Calculated properties

CuFeCl4 (space group P-42c) was studied in a study of an altermagnet's splitting in HSE06 (with r2SCAN's k-mesh correction), where its average altermagnetic splitting ⟨ΔE⟩ from HSE06 equals 0.045 eV.

Within r2SCAN+U, NaMn2F6 (space group P1) (remark: the magnetic order is undecided) is found to have a largest atom-resolved magnetic moment of 3.87 μ_B, a magnetization of 0.87 T, a magnitude of the spin polarisation P at the Fermi energy of 100 % and an energy of the lowest non-ferromagnetic order relative to the ferromagnetic state of 3.9 meV per magnetic atom.

CaBr2F8 (space group P4/mcc) was studied in BEEF-vdW, where its magnetization M equals 0.00 μB/atom.

inverse perovskite LiSrH3 (space group Pm-3m) was studied in PBE, where its density equals 2.95 g/cm3, its energy above the lowest-energy combination of other phases equals -22 meV atom⁻¹ and its atomisation energy per atom equals 2.52 eV per atom. In the lab, it shows a density of 2.877 g/cm³ (perovskite, X-ray powder diffraction).

Within the RPA on two polymorphs (on PBEsol's orbitals), α-NaAlO2 (space group R-3m) is found to have a ΔE_RPA (this structure minus the other) of 25 meV atom⁻¹.

Within r2SCAN+U, V3O5 (space group P2/c) is found to have a largest atom-resolved magnetic moment of 1.53 μ_B, a magnetization of 0.71 T and an energy of the lowest non-ferromagnetic order relative to the ferromagnetic state of 9 meV per magnetic atom. In experiments on V3O5 (P2/c), the ordered moment is 1.28 μB (for V, 1.5 K, neutron powder diffraction).

La3NI3 (space group P-31m) was studied in r2SCAN+rVV10, where its largest atom-resolved magnetic moment equals 0.09 μ_B, its magnetization equals 0.05 T, its magnitude of the spin polarisation P at the Fermi energy equals 92 % and its energy of the lowest non-ferromagnetic order relative to the ferromagnetic state equals 13.8 meV per magnetic atom.

Within r2SCAN, RbKAgF6 (space group Cm) is found to have a decomposition energy per F2 released of 1.40 eV per molecule and a first-stage gravimetric F2 release capacity of 2.7 %.